1. Mn2CdHgS3Se [Pm]: DFT-PBEsol (remark: not the ground state) volume 23.6 Å³ per atom
2. tetragonal BeCd₃S₄ [I4̄2m], fixed BeCd₃Se₄ cell: HISS+SOC calculated minimum direct band gap 2.680 eV
3. Cu2CdHfSe2Te2 [Fmm2]: DFT (r2SCAN) lowest optical-branch frequency at the BZ center (negative for an imaginary mode) 40.88 cm⁻¹
4. tetragonal AgSn₃ [P4/mmm]: DFT (r2SCAN) N(E) within ~0.2 eV of E_F 0.466 states/eV per atom, avg. Fermi velocity v_F 10.17 10⁵ m/s, elastic constant C11 79.26 GPa, elastic constant C12 38.33 GPa, elastic constant C13 58.84 GPa, elastic constant C33 36.25 GPa
5. tetragonal Cu₂GaBTe₄ [I4̄]: DFT-PBEsol heat of formation -0.03 eV/atom
6. orthorhombic BaSnO₃ [Cmcm]: DFT (r2SCAN) volume 14.7 Å³ per atom; vs observed: BaSnO3 (Pm-3m): volume 13.87 Å³/atom (diffraction)
7. BaCd2C3N6 [C2/m]: PET-MAD-S 1.6 (machine-learned potential) transverse sound velocity v_t of the polycrystalline aggregate 1.963 km/s, elastic Debye temperature θ_D 267.2 K
8. MnFe2Ni [I4/mmm]: MACE-MPA-0 (machine-learned potential) (remark: without LO-TO splitting) top zone-centre optical mode 239 cm⁻¹
9. NaF3 [R-3m]: DFT-PBEsol (remark: without LO-TO splitting) top zone-centre optical mode 485 cm⁻¹
10. orthorhombic NbWSi [Fmmm]: DFT-PBEsol bulk elastic modulus 246 GPa
11. tetragonal NbRhPtZn [I4̄m2]: DFT-PBEsol lowest optical-branch frequency at the BZ center (negative for an imaginary mode) 138.4 cm⁻¹, basal-plane resistivity due to electron-phonon scattering at room temperature 32.98 μΩ-cm, phonon-limited electrical resistivity ρ_c at room temperature 16.21 μΩ-cm, electron-phonon coupling constant λ 0.228, electron MFP at room temperature 10.54 nm
12. tetragonal MgZnS₂ [P4̄m2], +2% biaxial strain in (001), no Poisson relaxation: hybrid DFT (HSE06) calculated electronic band gap 3.48 eV
13. monoclinic Be₂Hg₄TeSe₅ [Cm]: DFT (r2SCAN) (remark: without LO-TO splitting) top zone-centre optical mode 481 cm⁻¹
14. orthorhombic V₃Ir₅ [Amm2]: DFT-PBEsol heat of formation -0.50 eV/atom
15. rhombohedral Mg₃CdTeS₃ [R3m], uniaxial [112̄0] strain of -1%: DFT (r2SCAN) (remark: without LO-TO splitting) top zone-centre optical mode 322 cm⁻¹
16. tetragonal CuO [P4₂/mmc]: r²SCAN+rVV10 calculated electronic band gap 0.00 eV
17. tetragonal LaVO₄ [I4₁/amd]: WC (remark: doubtful: it includes the strain energy of another functional's geometry) heat of formation -3.04 eV/atom
18. tetragonal TiRu₄ [I4/m]: PET-MAD-S 1.6 (machine-learned potential) volume 14.0 Å³ per atom
19. orthorhombic InGa₃N₄ [Amm2], biaxially strained by +1% in the (001) plane: DFT-PBEsol elastic strain energy 1.391 meV atom⁻¹, mean in-plane stress (negative in compression) 2.064 GPa
20. tetragonal Ti₃Pt₃Ge₂Pb [I4̄m2]: TASK (remark: doubtful) electron effective mass 0.70 m_0
21. tetragonal MgAg₂TiSe₄ [I4̄]: DFT-PBEsol (remark: doubtful) electron effective mass 0.97 m_0
22. cubic BaAl₂ [Fd3̄m]: r²SCAN+rVV10 N(E) within ~0.2 eV of E_F 0.513 states/eV per atom
23. tetragonal Sr₂Mn₂OSe₂F₂ [I4/mmm]: HISS (remark: without LO-TO splitting) top zone-centre optical mode 458 cm⁻¹
24. VCrNi8 [P4/m]: DFT-PBEsol (remark: without LO-TO splitting) top zone-centre optical mode 285 cm⁻¹
25. tetragonal AlGe₂Sb [I4̄2d], biaxially strained by +1.6% in the (001) plane: DFT-PBEsol (remark: without LO-TO splitting) top zone-centre optical mode 348 cm⁻¹
26. rhombohedral Ge₂MoSiO₆ [R3]: r²SCAN+rVV10 (remark: doubtful: two programs disagree under rVV10) unit-cell parameter c 19.12 Å
27. tetragonal SrCa₂Ga [P4/mmm]: hybrid DFT (HSE06) volume 36.8 Å³ per atom
28. tetragonal TiCuAl₂ [P4/mmm]: DFT (r2SCAN) N(E) within ~0.2 eV of E_F 0.436 states/eV per atom, avg. Fermi velocity v_F 4.892 10⁵ m/s, Hill shear modulus 83.43 GPa, Young's modulus E in the Hill approximation 205.2 GPa, elastic constant C11 216.7 GPa, elastic constant C12 78.71 GPa
29. ScInTe2 [P63/mmc]: MACE-MPA-0 (machine-learned potential) Hill shear modulus 19.13 GPa, Young's modulus E in the Hill approximation 46.81 GPa, elastic constant C11 51.60 GPa, elastic constant C12 15.44 GPa, elastic constant C13 15.93 GPa, elastic constant C33 56.29 GPa
30. monoclinic K₂SnSeTe [P2₁/m]: DFT-PBEsol (remark: doubtful) direction-averaged optical dielectric constant 6.798, n_avg (long-wavelength limit, mean over directions) 2.607
31. 3R-MoSe2 [R3m], +0.5% uniaxial strain along [1-100]: GFN1-xTB (tight binding) (remark: without LO-TO splitting) top zone-centre optical mode 289 cm⁻¹; vs observed: MoSe2 (2H, P63/mmc): highest zone-centre phonon 353 cm⁻¹ (few layers, film, 2 layers, 300 K, confocal Raman)
32. orthorhombic BaTaN₃ [Cmcm]: PET-OMat-S (machine-learned potential) frequency of the highest optical mode at Γ in the computed cell 1122 cm⁻¹